formula & symmetry & case & theory & remark & volume [Å³ per atom] & experimental value \\
\hline
tetragonal Ni$_{2}$ReTi$_{3}$ & P4/mmm, tetragonal & - & HISS & - & 13.8 & - \\
tetragonal VTa$_{2}$Si$_{2}$ & P4/mbm, tetragonal & - & r2SCAN+SOC & - & 14.8 & - \\
InGaZnO4 & R3m & - & r2SCAN+D4 & - & 11.6 & - \\
monoclinic Cd$_{3}$MgS$_{2}$TeSe & Cm, monoclinic & - & r2SCAN+D4 & - & 27.5 & - \\
Mg2ScWS6 & R3 & - & DFT-HSE06 & - & 19.6 & - \\
MgAg2SnS4 & I-42m & - & SevenNet-l3i5 (machine-learned potential) & - & 24.6 & - \\
tetragonal ZnCuAgSiSe$_{4}$ & I$\bar{4}$, tetragonal & - & DFT-r2SCAN & - & 22.6 & - \\
NbCd3 & Pm-3m & - & DFT-PBEsol & - & 19.0 & volume 18.72 Å³/atom (diffraction) \\
trigonal SiGeBi$_{2}$Se$_{6}$ & P31m, trigonal & - & optB88-vdW & - & 28.9 & - \\
ScGa2AlN4 & P-4m2 & -1% biaxial strain in the (110) plane & MACE-MPA-0 (machine-learned potential) & - & 11.9 & - \\
MoSi2-type Ti2Pd & I4/mmm & -1.5% biaxial strain in the (110) plane & DFT-r2SCAN & - & 15.7 & unstrained Ti2Pd (I4/mmm): volume 16.00 Å³/atom (diffraction) \\
tetragonal AlIr$_{2}$Sr$_{2}$Si & P4mm, tetragonal & - & LAK & - & 23.9 & - \\
orthorhombic HgCd$_{2}$S$_{2}$Te & Imm2, orthorhombic & - & DFT-HSE06 & - & 28.6 & - \\
MgScTiCSn & Pmmm & - & BEEF-vdW & - & 17.1 & - \\
MgPtCuIn & F-43m & - & DFT-r2SCAN & - & 16.2 & - \\
tetragonal AuTa$_{3}$ & P4/mmm, tetragonal & - & DFT-HSE06 & - & 17.8 & AuTa3 (Pm-3n): volume 17.78 Å³/atom (diffraction) \\
monoclinic In$_{2}$TlCs$_{3}$O$_{6}$ & C2/m, monoclinic & - & DFT-PBEsol & - & 17.1 & - \\
Heusler InNi$_{2}$Zr & Fm$\bar{3}$m, cubic & - & DFT (LDA) & - & 14.7 & - \\
tetragonal Ga$_{2}$La$_{3}$ & I4/mmm, tetragonal & +1.5% biaxial strain in the (001) plane & HSEsol & - & 28.3 & - \\
tetragonal Ni$_{2}$CaP$_{2}$ & I4/mmm, tetragonal & - & DFT-HSE06 & - & 14.0 & - \\
WMo4 & C2/m & - & r2SCAN+SOC & - & 15.7 & - \\
cubic AuNi$_{4}$Yb & F$\bar{4}$3m, cubic & - & HSEsol & doubtful & 13.7 & - \\
trigonal MgO & P3m1, trigonal & - & AM05 & - & 12.3 & MgO (Fm-3m): volume 9.33 Å³/atom (diffraction) \\
hexagonal Zr$_{2}$Ta & P6/mmm, hexagonal & - & DFT (LDA) & - & 19.7 & - \\
monoclinic Al$_{2}$Zn$_{4}$Mg & C2/m, monoclinic & - & DFT-r2SCAN & - & 16.0 & - \\
tetragonal AlPt$_{2}$Mg & I4/mmm, tetragonal & - & DFT-r2SCAN & - & 14.8 & - \\
tetragonal Pb$_{2}$ZnMgAs$_{4}$ & I$\bar{4}$, tetragonal & +1.2% uniaxial strain along [100] & PET-OMat-S (machine-learned potential) & - & 29.0 & - \\
PbGaAlS4 & P4/nbm & - & PET-OMAD-S (machine-learned potential) & - & 22.6 & - \\
tetragonal Rb$_{2}$TeF$_{4}$Br$_{2}$ & I4/mmm, tetragonal & - & vdW-DF3-opt2 & - & 27.3 & - \\
tetragonal Ga$_{4}$SiGeS$_{2}$ & I$\bar{4}$, tetragonal & - & GAM & - & 23.6 & - \\
La3Y3Al2C2 & Fmmm & - & DFT-PBEsol & - & 24.9 & - \\
21R-SiC & R3m & - & PET-OMAD-S (machine-learned potential) & - & 10.3 & SiC (P3m1): volume 10.34 Å³/atom (diffraction) \\